1. AgRu3O12 (R3c): HSE06 calculated least direct gap 0.22 eV
2. Cs2AgHCl6 (P42/mnm): r2SCAN+rVV10 calculated least direct gap 1.13 eV
3. chalcocyanite (copper sulphate): HSE06 calculated least direct gap 3.94 eV
4. C7H10OS4Si (P-1): HSE06 calculated least direct gap 3.88 eV, calculated band gap with spin-orbit coupling 3.77 eV
5. Y2MgRhO6 (R3): HSE06 calculated least direct gap 1.62 eV
6. C24H24CuN6O8S2 (P-1): r2SCAN+rVV10 calculated least direct gap 1.19 eV
7. PbYCuTe3 (Cmcm): HSE06 calculated least direct gap 1.56 eV, calculated band gap with spin-orbit coupling 0.69 eV, calculated least direct gap with spin-orbit coupling 1.24 eV
8. SrSn5Te6 (C2/m): HSE06 calculated least direct gap 0.67 eV, calculated band gap with spin-orbit coupling 0.51 eV, calculated least direct gap with spin-orbit coupling 0.51 eV
9. Rb2B4O5(OH)4·H2O (P-1): HSE06 calculated least direct gap 7.00 eV, calculated band gap with spin-orbit coupling 6.95 eV
10. CsNpV2O8 (C2/m): HSE06 calculated least direct gap 2.60 eV
11. CuInTe2 (copper indium telluride) (I-42d): HSE06 calculated least direct gap 1.02 eV, calculated band gap with spin-orbit coupling 0.77 eV, calculated least direct gap with spin-orbit coupling 0.77 eV [measured: band gap 0.96 eV (chalcopyrite, 300 K), band gap 0.95 eV]
12. Fe2SiO4 (ferrous orthosilicate) (R-3): HSE06 calculated least direct gap 3.21 eV